Simulation summary

Within PET-OMat-S (machine-learned potential), B2 cobalt monosilicide (remark: doubtful: the cell is unstable against strain in DFT) is found to have a bulk modulus of 201 GPa. In experiments on CoSi (P213), the bulk modulus is 207 GPa.